Calculated properties

[DFT-PBE] NiMoP2 (space group P6_3/mmc, hexagonal): calculated bandgap energy = 0.00 eV
[PBE+D3(BJ)] rocksalt gallium(III) arsenide (space group Fm-3m, cubic): K0 = 79 GPa; vs experiment: GaAs (zincblende, F-43m): bulk modulus = 75.4 GPa
[DFT-PBEsol] silver chromium disulfide (AgCrS2) (space group C2/m, monoclinic), ε_biax = -2.4% in the (001) plane: magnetic moment = 0.00 μB per atom
[DFT-PBEsol] Fe4N (space group Pm-3m), -0.5% uniaxial strain along [001] (remark: doubtful): average nearest-neighbor distance = 2.000 Å, shortest Fe–X distance (X in the first shell) = 1.841 Å, maximum distance from Fe to its first-shell neighbors = 2.620 Å
[MS2] PbCdTe2 (space group Imma, orthorhombic) (remark: doubtful: it includes the strain energy of another functional's geometry): formation energy = -0.31 eV atom⁻¹
[DFT-PBEsol] carborundum (SiC) (space group Cm, monoclinic): average DOS within approximately ±0.2 eV of the Fermi level = 0.162 states/eV per atom
[DFT-PBEsol] NiAl6 (space group I4/mmm, tetragonal): formation energy = -0.19 eV atom⁻¹
[DFT-PBE] B1 strontium monotelluride, uniaxial strain ε = +1% along [111]: calculated bandgap energy = 1.75 eV; vs experiment: unstrained SrTe (Fm-3m): smallest direct gap = 3.6 eV (optical spectroscopy)
[PET-MAD-S 1.6+D3(BJ) (machine-learned potential)] Y2ScInN4 (space group C2/m, monoclinic): isotropic shear modulus μ (Hill approximation) = 109.0 GPa, Young's modulus E in the Hill approximation = 270.5 GPa
[DFT-PBEsol] BaSrF4 (space group P4/nmm, tetragonal), ε_biax = +1% in the (001) plane: volume per atom = 17.8 Å^3/atom
[DFT-PBE] EuSrSeTe (space group R3m, rhombohedral), uniaxial strain ε = -4.5% along [0001]: mean ε_trans = 1.421 %
[DFT-PBEsol] ScSi2TaO8 (space group I-4m2, tetragonal): formation energy = -3.06 eV atom⁻¹
[PW91] chalcopyrite copper gallium ditelluride, ε_biax = +0.8% in the (001) plane (remark: doubtful: the gap is so narrow that the bands may be crossed or inverted): calculated bandgap energy = 0.08 eV; vs experiment: unstrained CuGaTe2 (chalcopyrite, I-42d): band gap = 1.18 eV
[DFT (LDA)] TmAgGe (space group P-62m, hexagonal), ε_biax = -4.5% in the (0001) plane: volume per atom = 18.3 Å^3/atom
[MACE-MPA-0 (machine-learned potential)] In2RuFeO6 (space group R3) (remark: without LO-TO splitting): highest optical phonon frequency at Γ = 547 cm^-1
[DFT (LDA)] MgO (space group P63/mmc) (remark: doubtful: it relaxed to a cell whose proportions differ from the given one's by over 8%): calculated bandgap energy = 2.23 eV; vs experiment: MgO (Fm-3m): band gap = 7.8 eV (direct)